Simulation summary

formula & symmetry & case & theory & remark & E$_f$ [eV per atom] & experiment \\
\hline
LiAg$_2$NbSe$_4$ & P$\bar{4}$2m & - & PET-OMat-S (machine-learned potential) & - & -0.65 & - \\
Zr$_2$P$_2$Te & Immm & - & PET-OMat-S (machine-learned potential) & - & -0.92 & - \\
Mg$_3$Be$_2$Se$_4$Te & R3m & - & PBEsol & - & -0.84 & - \\
A15 V3Pd & Pm-3n & - & AM05 & doubtful: it includes the strain energy of another functional's geometry & -0.14 & - \\
Ti3Mo & Cmcm & - & RPA@r2SCAN & - & 0.01 & - \\
Ti$_3$NbMn$_4$ & C2/m & - & r2SCAN+rVV10 & - & -0.10 & - \\
CsI$_3$ & R$\bar{3}$m & - & PET-OMat-S (machine-learned potential) & - & -0.97 & CsI3 (Pnma): formation enthalpy -361.9 kJ/mol (298.15 K, National Bureau of Standards evaluation of measurements) \\
ordered Si$_{0.75}$Ge$_{0.25}$C & Cm & Cm order with 33% unlike pairs & PET-MAD-S 1.6 (machine-learned potential) & - & -0.16 & - \\
AgAlFBr$_3$ & P1 & - & r²SCAN & - & -1.57 & - \\
Ni$_2$RhAl$_4$ & R$\bar{3}$m & - & PBEsol & - & -0.75 & - \\
Cu$_3$NbSe$_3$Te & R3m & - & HSE06 & - & -0.61 & - \\
La$_2$Co$_2$Ga & R$\bar{3}$m & - & PBEsol & - & -0.22 & - \\
LaY$_3$Si$_4$ & Cm & Cm order with 44% unlike pairs & r²SCAN & - & -0.84 & - \\
Ca2IrGaO6 & C2/m & - & BLYP & doubtful: it includes the strain energy of another functional's geometry & -2.05 & - \\
HfZrTaO$_6$ & Cmcm & - & r²SCAN & - & -3.36 & - \\
ordered Rb$_{1.5}$K$_{0.5}$HgPb & Pm & - & PET-OMAD-S (machine-learned potential) & - & -0.22 & - \\
ZrPdGa & P6$_3$/mmc & - & PBEsol & - & -0.79 & - \\
C$_8$H$_6$O$_2$ & P2$_1$/c & - & r2SCAN+D4 & - & -0.16 & - \\
CoPdFe6Pt2Ni6 & Cm & - & HSE06 & doubtful: it includes the strain energy of another functional's geometry & -0.21 & - \\
YAlPAs & Cm & - & r²SCAN & - & -0.98 & - \\
LiCoSi$_2$O$_6$ & R3 & - & r²SCAN & - & -2.35 & - \\
CdSnO$_2$ & Pmn2$_1$ & - & PBEsol & - & -1.07 & - \\
Sc2MnCdC & P4/mmm & - & LDA & doubtful: it includes the strain energy of another functional's geometry & -0.32 & - \\
Ga$_7$AsSb$_6$ & I$\bar{4}$m2 & - & r2SCAN+SOC & doubtful: it includes the strain energy of another functional's geometry & -0.25 & - \\